Computed values

Experimentally, PdSn4 (Ccce) has a = 6.442, b = 11.445, c = 6.389 Å (diffraction, on the paper's own axes).
Task: estimate the PBE result for PdSn4 (Ccce).
Answer: lattice parameter a 6.540 Å, b lattice parameter 11.67 Å, unit cell dimension c 6.530 Å, density 7.748 g/cc, average nearest-neighbor distance 2.826 Å and shortest interatomic distance d_min 2.826 Å